Simulation summary

cubic LiGa (Fd-3m) | r2SCAN meta-GGA (remark: doubtful) | density of electronic states g(E) within roughly 0.2 eV on either side of the Fermi level: 0.079 states/eV per atom
trigonal Ag2H (P-3m1) | DFT (PBE) | density of electronic states g(E) within roughly 0.2 eV on either side of the Fermi level: 0.133 states/eV per atom
cubic TaWTiRu (F-43m) | DFT-LDA | density of electronic states g(E) within roughly 0.2 eV on either side of the Fermi level: 0.548 states/eV per atom | mean carrier speed at the Fermi energy: 4.727 10⁵ m/s
CsCl-type LiAg (Pm-3m) | PBE+D3(BJ) | density of electronic states g(E) within roughly 0.2 eV on either side of the Fermi level: 0.295 states/eV per atom | Drude plasma energy ħω_p averaged over directions: 7.818 eV | direction-averaged resistivity scaling figure of merit (ρ0λ): 9.082 10⁻¹⁶ Ω m²
Pt, at 3 GPa | PW91 | density of electronic states g(E) within roughly 0.2 eV on either side of the Fermi level: 1.783 states/eV per atom | mean carrier speed at the Fermi energy: 4.326 10⁵ m/s | Drude plasma energy ħω_p averaged over directions: 8.902 eV | direction-averaged resistivity scaling figure of merit (ρ0λ): 3.478 10⁻¹⁶ Ω m² [experimental value: Pt (Fm-3m) at ambient pressure: plasma energy = 6.6 eV (300 K, infrared Drude fit)]
Ag | DFT-LDA (remark: doubtful) | density of electronic states g(E) within roughly 0.2 eV on either side of the Fermi level: 0.264 states/eV per atom
cubic Laves phase SrPd2 (Fd-3m) | DFT-LDA | density of electronic states g(E) within roughly 0.2 eV on either side of the Fermi level: 0.489 states/eV per atom
tetragonal MoCu (P4/mmm) | DFT-LDA | density of electronic states g(E) within roughly 0.2 eV on either side of the Fermi level: 0.679 states/eV per atom | mean carrier speed at the Fermi energy: 5.825 10⁵ m/s | Drude plasma energy ħω_p averaged over directions: 7.662 eV | in-plane Drude plasma frequency: 8.785 eV | Drude ħω_p (c-axis component): 4.666 eV | direction-averaged resistivity scaling figure of merit (ρ0λ): 5.952 10⁻¹⁶ Ω m²
rhombohedral HfNbB2 (R-3m), lattice fixed to that of HfNbC2 | r2SCAN meta-GGA | density of electronic states g(E) within roughly 0.2 eV on either side of the Fermi level: 0.317 states/eV per atom | mean carrier speed at the Fermi energy: 7.513 10⁵ m/s | Drude plasma energy ħω_p averaged over directions: 6.660 eV | in-plane Drude plasma frequency: 6.697 eV | Drude ħω_p (c-axis component): 6.588 eV | direction-averaged resistivity scaling figure of merit (ρ0λ): 9.118 10⁻¹⁶ Ω m²
alpha-Sn | WC+SOC | density of electronic states g(E) within roughly 0.2 eV on either side of the Fermi level: 0.080 states/eV per atom
IrAl3 (P63/mmc) | r2SCAN+SOC | density of electronic states g(E) within roughly 0.2 eV on either side of the Fermi level: 0.207 states/eV per atom
tetragonal YRh2Ge2 (I4/mmm) | DFT (PBE) | density of electronic states g(E) within roughly 0.2 eV on either side of the Fermi level: 0.513 states/eV per atom
tetragonal TiTaGe2 (P4mm), lattice fixed to that of TiMoGe2 | DFT (PBEsol) | density of electronic states g(E) within roughly 0.2 eV on either side of the Fermi level: 0.533 states/eV per atom | mean carrier speed at the Fermi energy: 5.634 10⁵ m/s | Drude plasma energy ħω_p averaged over directions: 5.724 eV | in-plane Drude plasma frequency: 6.415 eV | Drude ħω_p (c-axis component): 3.998 eV | direction-averaged resistivity scaling figure of merit (ρ0λ): 9.389 10⁻¹⁶ Ω m²
rhombohedral MoVC2 (R-3m) | SCAN | density of electronic states g(E) within roughly 0.2 eV on either side of the Fermi level: 0.547 states/eV per atom | mean carrier speed at the Fermi energy: 5.346 10⁵ m/s
Pd | SCAN | density of electronic states g(E) within roughly 0.2 eV on either side of the Fermi level: 2.022 states/eV per atom | mean carrier speed at the Fermi energy: 2.993 10⁵ m/s
tetragonal TiMoN (I4_1md), lattice fixed to that of TiMoC | DFT (PBEsol) | density of electronic states g(E) within roughly 0.2 eV on either side of the Fermi level: 0.877 states/eV per atom | Drude plasma energy ħω_p averaged over directions: 3.629 eV | in-plane Drude plasma frequency: 3.896 eV | Drude ħω_p (c-axis component): 3.025 eV | direction-averaged resistivity scaling figure of merit (ρ0λ): 10.38 10⁻¹⁶ Ω m² | (ρλ)_ab: 8.993 10⁻¹⁶ Ω m²
hexagonal TiNbAlC (P-6m2) | r2SCAN meta-GGA | density of electronic states g(E) within roughly 0.2 eV on either side of the Fermi level: 0.335 states/eV per atom | G_Hill: 123.3 GPa | Young's modulus (Voigt–Reuss–Hill average): 297.7 GPa | elastic stiffness c11: 336.2 GPa | elastic stiffness c12: 91.25 GPa | elastic stiffness c13: 94.43 GPa
rock-salt YS (Fm-3m) | DFT (PBE) | density of electronic states g(E) within roughly 0.2 eV on either side of the Fermi level: 0.446 states/eV per atom | mean carrier speed at the Fermi energy: 8.977 10⁵ m/s
tetragonal CdPb2S2Se (I4/mmm) | DFT (PBEsol) | density of electronic states g(E) within roughly 0.2 eV on either side of the Fermi level: 0.029 states/eV per atom
tetragonal SrAg2Sn2 (I4/mmm) | DFT-LDA | density of electronic states g(E) within roughly 0.2 eV on either side of the Fermi level: 0.315 states/eV per atom
tetragonal TiTa2NbN4 (I-4m2) | DFT (PBEsol) | density of electronic states g(E) within roughly 0.2 eV on either side of the Fermi level: 0.443 states/eV per atom
trigonal WSiC2 (P3m1) | r2SCAN meta-GGA | density of electronic states g(E) within roughly 0.2 eV on either side of the Fermi level: 0.347 states/eV per atom
hexagonal ordered Hf0.5Ti0.5N (P-6m2) | r2SCAN meta-GGA | density of electronic states g(E) within roughly 0.2 eV on either side of the Fermi level: 0.273 states/eV per atom
CdO (Fm-3m) | LDA (VWN) (remark: doubtful) | density of electronic states g(E) within roughly 0.2 eV on either side of the Fermi level: 0.046 states/eV per atom
bcc K, at 2 GPa | DFT (PBEsol) | density of electronic states g(E) within roughly 0.2 eV on either side of the Fermi level: 0.680 states/eV per atom | mean carrier speed at the Fermi energy: 8.150 10⁵ m/s | Drude plasma energy ħω_p averaged over directions: 4.657 eV | direction-averaged resistivity scaling figure of merit (ρ0λ): 17.98 10⁻¹⁶ Ω m² [experimental value: K (bcc, Im-3m) at ambient pressure: plasma energy = 3.72 eV (optical)]
hexagonal NbCu (P6_3/mmc) | vdW-DF2 (remark: doubtful) | density of electronic states g(E) within roughly 0.2 eV on either side of the Fermi level: 0.909 states/eV per atom | mean carrier speed at the Fermi energy: 2.286 10⁵ m/s
tetragonal CsO2 (I4/mmm) | DFT (PBEsol) | density of electronic states g(E) within roughly 0.2 eV on either side of the Fermi level: 2.086 states/eV per atom | mean carrier speed at the Fermi energy: 0.989 10⁵ m/s | Drude plasma energy ħω_p averaged over directions: 1.893 eV | in-plane Drude plasma frequency: 1.459 eV | Drude ħω_p (c-axis component): 2.548 eV | direction-averaged resistivity scaling figure of merit (ρ0λ): 14.05 10⁻¹⁶ Ω m²
tetragonal IrCu2 (I4/mmm) | DFT (PBE) | density of electronic states g(E) within roughly 0.2 eV on either side of the Fermi level: 0.881 states/eV per atom | mean carrier speed at the Fermi energy: 3.749 10⁵ m/s
silver subfluoride (Ag2F) (P-3m1), +2% uniaxial strain along [1-100], other dimensions held | r2SCAN meta-GGA | density of electronic states g(E) within roughly 0.2 eV on either side of the Fermi level: 0.114 states/eV per atom | Drude plasma energy ħω_p averaged over directions: 4.730 eV | direction-averaged resistivity scaling figure of merit (ρ0λ): 23.74 10⁻¹⁶ Ω m² | strain energy: 1.929 meV/atom | tension-positive uniaxial stress: 2.056 GPa
tetragonal YAg2B2C (I4/mmm) | DFT (PBE) | density of electronic states g(E) within roughly 0.2 eV on either side of the Fermi level: 0.249 states/eV per atom
Li (Fm-3m) | WC | density of electronic states g(E) within roughly 0.2 eV on either side of the Fermi level: 0.490 states/eV per atom | mean carrier speed at the Fermi energy: 8.081 10⁵ m/s | Drude plasma energy ħω_p averaged over directions: 6.696 eV | direction-averaged resistivity scaling figure of merit (ρ0λ): 9.368 10⁻¹⁶ Ω m² [experimental value: Li (Im-3m): plasma energy = 6.4 eV (by fitting optical data)]
HfNbC2 (R-3m) | DFT (PBE) | density of electronic states g(E) within roughly 0.2 eV on either side of the Fermi level: 0.336 states/eV per atom | mean carrier speed at the Fermi energy: 6.105 10⁵ m/s